PBEsol predicts that L10 CoPt (space group No. 123) (ε_[001] = +0.5%, uniaxial) has a ⟨ε⊥⟩ of -0.151 %.
HSEsol gives C7H8O2Te (space group No. 2) (ε = +1.5% along [010], all other strain components zero) (remark: doubtful: a control may not isolate what it is meant to, or may not be quite as described) a theoretical band gap Eg of 3.0 eV.
r2SCAN predicts that Au1 Ni1 Pd1 Zn3 (space group No. 139) (+0.75% equibiaxial strain in (110)) has an atomic volume of 14 Å³/atom.
MACE-MPA-0 (machine-learned potential) predicts that Co2 Ge1 Mo1 Si2 Ti3 (space group No. 46) has an atomic volume of 14 Å³/atom.
r2SCAN gives Ti2Ru7 (space group Fmmm) (+1.5% uniaxial strain along [001]) a density of states within about 0.2 eV of the Fermi energy of 1.209 states/eV per atom, an elastic strain energy of 2.229 meV/atom and a σ (uniaxial, tension positive) of 3.093 GPa.
r2SCAN gives As1 Bi1 O5 Pb1 (space group No. 2) an atomic volume of 16 Å³/atom.
LDA (VWN) gives NiAs-type NbS (space group P63/mmc) (started as NiAs type) a density of states within about 0.2 eV of the Fermi energy of 0.685 states/eV per atom and a ⟨vF⟩ of 5.074 10⁵ m/s.
PBEsol predicts that Ge1 Hf1 O8 Si2 (space group No. 143) has a theoretical direct band gap of 4.428 eV.
WC predicts that Mg1 Pt4 Sn2 Sr1 (space group No. 166) (remark: doubtful: it includes the strain energy of another functional's geometry) has an enthalpy of formation of -0.7 eV atom⁻¹.
PBEsol gives SrMoFeP2 (space group I-4m2) (spins up-up-down) a theoretical band gap Eg of 0.0 eV.
r²SCAN+rVV10 predicts that Br2 Pb2 Se1 (space group No. 166) (ε_[1-100] = -1.2%, uniaxial) has a unit cell dimension c of 29.79 Å, a ρ of 6.670 g/cm^3, an average distance from each atom to its closest neighbor of 3.042 Å, a min. Se–1NN distance of 3.075 Å, a maximum distance from Se to its first-shell neighbors of 3.086 Å and a ⟨ε⊥⟩ of 0.407 %.
r2SCAN gives Se2 Ta1 (space group No. 136) an enthalpy of formation of -0.7 eV atom⁻¹.
LDA predicts that Fe6InGaB (space group P-6) (spins ferromagnetic) has a net spin moment of 1.4 μB per atom.
r2SCAN predicts that Mn1 Na2 O6 Te1 (space group No. 146) (AFM, alternating (10-11) planes) has a largest single-site spin moment (m_max) of 2.820 μ_B and an energy referenced to the solution from a ferromagnetic initial guess of -2.40 meV per Mn atom.
PBEsol gives CrFe5In2 (space group I4/mmm) a density of states within about 0.2 eV of the Fermi energy of 0.889 states/eV per atom, a spin polarization near the Fermi level of -6.40 %, a GH of 57.62 GPa, a polycrystalline Young's modulus (Hill) of 151.2 GPa, a C11 of 236.8 GPa and a C12 of 19.49 GPa.
SevenNet-0 (machine-learned potential) gives Li3 O4 Pu1 (space group No. 139) (remark: without LO-TO splitting) a top zone-centre optical mode of 670 1/cm.
PBEsol predicts that Co1 Pt1 W2 (space group No. 47) has an atomic volume of 14 Å³/atom.
PBEsol gives SiC (space group I-4) a Debye characteristic temperature from elastic data of 1035 K. Experimentally, SiC (3C, F-43m) has a Debye temperature of 1200 K (quoted as acoustic-phonon Debye temperature, approximate).
HSE06+D3(BJ) gives C8H21NO4Te (space group No. 2) a theoretical direct band gap of 4.806 eV.
r2SCAN predicts that Cr1 Cu1 Zr1 (space group No. 129) (remark: not the ground state; doubtful) has an atomic volume of 15 Å³/atom.
PBEsol gives YBr3 (space group Pmmn) an atomic volume of 34 Å³/atom.
r2SCAN gives Ag1 Al1 Te2 (space group No. 122) an atomic volume of 31 Å³/atom. In the lab, it shows a volume of 29.31 Å³/atom (diffraction).
PBEsol predicts that O6 Pb2 Ru1 Ta1 (space group No. 123) (at p = 10 GPa) has an atomic volume of 12 Å³/atom.
PET-OMat-S (machine-learned potential) predicts that Mg4ZnTe5 (space group R-3m) has an atomic volume of 26 Å³/atom.